FeC4O4Br2 (C2): theory against experiment

Volume
- calculated, r²SCAN+U+rVV10: 18.22 Å³/atom
- measured: 18.77 Å³/atom (120 K, diffraction)